formula, space group, system, functional, remark, largest spin moment on one atom [μB], measured
monoclinic GeSiN₂O, "Cm, #8", "F on the O site (next to 2 Ge), 1 in 6", GGA-PBE, -, 0.099, -
tetragonal LiH₂N, -, "C on the N site, 25% C", r²SCAN, doubtful: two programs disagree under PBEsol, 0.417, -
vanadium oxide (VO₂), -, "film with its surfaces parallel to the (100) planes, about 11 Å thick, with Se for the outermost O", LDA, doubtful, 0.988, -
rhombohedral MnBi₂S₂Te₂, "R3m, #160", "two-dimensional crystal, 1 layer", LDA, -, 4.566, -
trirutile-type MgTa₂O₆, -, "Ir on the Ta site, 1 in 8", GGA-PBEsol, doubtful, 1.053, -
rhombohedral yttrium titanium aluminum oxide (YTiAl₂O₆), "R3, #146", "Pb on the Al site (site 1 of 2), 25% Pb", r²SCAN, "doubtful: the cells may differ in a second way, such as a distortion that only some of them made, so their differences needn't come from the stated change", 0.224, -
trigonal gadolinium lanthanum oxide (GdLaO₃), "P3m1, #156", "(11-20) surface plane, 7.6 Å film", GGA-PBEsol, -, 6.773, -
tetragonal magnesium manganese telluride (MgMnTe₂), "P-4m2, #115", -, GGA-PBE, -, 4.167, -
alpha-Fe, -, "(111) surface plane, 4.9 Å film", GGA-PBEsol, -, 2.804, -
rhombohedral manganese bismuth telluride (MnBi₂Te₄), "R-3m, #166", "two-dimensional crystal, 1 layer", LDA, -, 4.586, -
RbCOF3, P21/c, "N substituting for O, 1 in 4", r²SCAN, doubtful, 0.369, -
CdMnCl4, P2/m, "sheet, 1 layer", PBE+U, -, 4.643, -
rutile-type VF₂, -, under +0.5% of biaxial strain in the (001) plane, PW91, -, 2.725, -
tetragonal lithium vanadium fluoride (LiVF₄), "I4₁/a, #88", "(110) surface plane, 5.1 Å film", GGA-PBEsol, "doubtful: differences from other cells or methods may come from unequal k-meshes, smearings or other settings", 1.587, -
Ruddlesden–Popper Sr₃Ti₂O₇, -, "Fe on the Ti site, 1 in 4", vdW-DF-C09, doubtful, 1.620, -
rhombohedral copper chromium sulfide (CuCrS₂), "R3m, #160", "(11-20) surface plane, 6.9 Å film", PBE+U, -, 3.425, -
1T-HfS₂, -, "neutral H interstitial, under +3% of biaxial strain in the (0001) plane, 27-atom cell", mBJ, -, 0.093, -
sodium chromium selenide (NaCrSe₂), -, "film with its surfaces parallel to the (11-20) planes, about 8 Å thick (on the ordered crystal's own axes), with Ag for the outermost Na", PBEsol+U, -, 3.601, -
tetragonal lithium iron nickel oxide (Li₂FeNiO₄), "I-4m2, #119", "neutral Li vacancy (site 1 of 2), 32-atom cell", LDA, -, 2.183, -
CrSiS₃, -, two-dimensional crystal, HSE, not the ground state, 3.124, -
tetragonal Ge₂SiN₄, "I-42d, #122", "neutral Ge vacancy, 28-atom cell", r²SCAN, doubtful, 0.544, -
rhombohedral Ge₃Si₃N₈, "R-3m, #166", "neutral Ge vacancy (4-fold site), 28-atom cell", GGA-PBE, -, 0.212, -
O3-type NaCrS₂, "R-3m, #166", -, LDA, -, 3.219, "ordered moment = 3 μB (O3-type layered, rhombohedral, for Cr, quoted experimental value)"
rhombohedral GeCrTe₃, "R-3, #148", "two-dimensional crystal, 2 layers", LDA, -, 3.420, -
trigonal Si₂GeSn, "P3m1, #156", "Ga on the Si site (next to 1 Si and 3 Sn), 1 in 18", HSE, -, 0.131, -
chromium platinum selenide (CrPtSe₄), -, two-dimensional crystal, HSE, -, 2.929, -
ilmenite-type MnNiO₃, -, -, PW91, not the ground state, 2.864, "ordered moment = 2.2 μB (for Mn, neutron diffraction)"
gadolinium oxide (Gd₂O₃), -, "film with its surfaces parallel to the (0001) planes, about 12 Å thick, with Se for the outermost O", r2SCAN+D3(BJ)-ATM, -, 6.935, -
monoclinic manganese molybdenum oxide (MnMoO₄), "P2/c, #13", -, LDA, "not the ground state; doubtful: the moment doesn't fit the electron count, so bands are partly filled on this k-mesh", 2.080, -
InSbNi2O6, R3, -, TPSS, not the ground state, 1.612, "ordered moment = 1.89 μB (for Ni, at 1.7 K, by neutron diffraction, on a powder)"
wurtzite GaN, P63mc, "neutral Ga vacancy, 36-atom cell", GGA-PBEsol, -, 0.441, -
orthorhombic cerium telluride (CeTe₃), "Cmcm, #63", "two-dimensional crystal, 1 layer", r2SCAN+rVV10, -, 0.896, -